{"formula": "MoPd4", "sg": "I4/m", "case": "+1% biaxial strain in the (001) plane", "xc": "SevenNet-l3i5 (machine-learned potential)", "remark": "without LO-TO splitting", "top optical phonon [cm⁻¹]": 187}
{"formula": "TeAsF", "sg": "P3m1", "xc": "PET-MAD-S 1.6+D3(BJ) (machine-learned potential)", "remark": "doubtful: it relaxed to a cell whose proportions differ from the given one's by over 8%; without LO-TO splitting", "top optical phonon [cm⁻¹]": 246}
{"formula": "TiPd2", "sg": "I4/mmm", "case": "+3% uniaxial strain along [100], other dimensions held", "xc": "PBEsol", "remark": "without LO-TO splitting", "top optical phonon [cm⁻¹]": 204}
{"formula": "ordered Sn0.5Ge0.5S2", "sg": "P-42c", "xc": "PET-OMat-S (machine-learned potential)", "remark": "without LO-TO splitting", "top optical phonon [cm⁻¹]": 387}
{"formula": "SnPbGe2", "sg": "Pmc2_1", "case": "+1.6% biaxial strain in the (001) plane", "xc": "PET-OMAD-S (machine-learned potential)", "remark": "without LO-TO splitting", "top optical phonon [cm⁻¹]": 208}
{"formula": "In4AlP3Sb2", "sg": "Imm2", "case": "at 8 GPa", "xc": "SevenNet-0 (machine-learned potential)", "remark": "without LO-TO splitting", "top optical phonon [cm⁻¹]": 445}
{"formula": "ZrRhPdAl", "sg": "F-43m", "xc": "PET-MAD-S 1.6 (machine-learned potential)", "remark": "without LO-TO splitting", "top optical phonon [cm⁻¹]": 263}
{"formula": "BeS", "sg": "P-3m1", "case": "-3% biaxial strain in the (0001) plane", "xc": "SevenNet-0+D3(BJ) (machine-learned potential)", "remark": "without LO-TO splitting", "top optical phonon [cm⁻¹]": 598}
{"formula": "TaNbCo3Cu", "sg": "R3m", "xc": "HSE06", "remark": "without LO-TO splitting", "top optical phonon [cm⁻¹]": 412}
{"formula": "Zr2N2O", "sg": "I4/mmm", "xc": "LDA", "remark": "without LO-TO splitting", "top optical phonon [cm⁻¹]": 751}
{"formula": "Cd2Si2PSbAs2", "sg": "C2", "case": "+2% uniaxial strain along [010], other dimensions held", "xc": "r2SCAN", "remark": "without LO-TO splitting", "top optical phonon [cm⁻¹]": 436}
{"formula": "beta-BaZrF6", "xc": "r2SCAN+D3(BJ)", "remark": "without LO-TO splitting", "top optical phonon [cm⁻¹]": 558}
{"formula": "VInSbF6", "sg": "P3", "case": "+1% biaxial strain in the (0001) plane", "xc": "rVV10", "remark": "without LO-TO splitting", "top optical phonon [cm⁻¹]": 390}
{"formula": "α-Sr2VO4", "sg": "I4/mmm", "expt.": "highest zone-centre phonon = 605 cm⁻¹ (polycrystal, 280 K, Lorentz fit to infrared reflectivity)", "xc": "r2SCAN", "remark": "without LO-TO splitting", "top optical phonon [cm⁻¹]": 568}
{"formula": "Ba4GeP", "sg": "P4/mmm", "xc": "PBEsol", "remark": "without LO-TO splitting", "top optical phonon [cm⁻¹]": 190}
{"formula": "Li2TeI6", "sg": "R-3", "xc": "rVV10", "remark": "without LO-TO splitting", "top optical phonon [cm⁻¹]": 221}
{"formula": "KInSi", "sg": "P-6m2", "xc": "r2SCAN", "remark": "without LO-TO splitting", "top optical phonon [cm⁻¹]": 328}
{"formula": "Ir2PtNi", "sg": "I-4m2", "xc": "PET-OMat-S (machine-learned potential)", "remark": "without LO-TO splitting", "top optical phonon [cm⁻¹]": 219}
{"formula": "Sc4PAsBi2", "sg": "P2/m", "xc": "SevenNet-0 (machine-learned potential)", "remark": "without LO-TO splitting", "top optical phonon [cm⁻¹]": 297}
{"formula": "Y2ScInN4", "sg": "P4/mmm", "case": "+3% biaxial strain in the (001) plane", "xc": "vdW-DF3-opt1", "remark": "without LO-TO splitting", "top optical phonon [cm⁻¹]": 512}
{"formula": "Ag2CuAl3", "sg": "Pm", "xc": "PET-OMat-S (machine-learned potential)", "remark": "without LO-TO splitting", "top optical phonon [cm⁻¹]": 335}
{"formula": "Pb2Cd3S3Te2", "sg": "R3m", "xc": "r2SCAN", "remark": "without LO-TO splitting", "top optical phonon [cm⁻¹]": 258}
{"formula": "Sc4Zr2Cr2ON", "sg": "I4/mmm", "xc": "HSE06", "remark": "doubtful; without LO-TO splitting", "top optical phonon [cm⁻¹]": 502}
{"formula": "PdNiF6", "sg": "R-3", "case": "+1.5% shear strain between [0001] and [11-20]", "xc": "MACE-MPA-0 (machine-learned potential)", "remark": "without LO-TO splitting", "top optical phonon [cm⁻¹]": 542}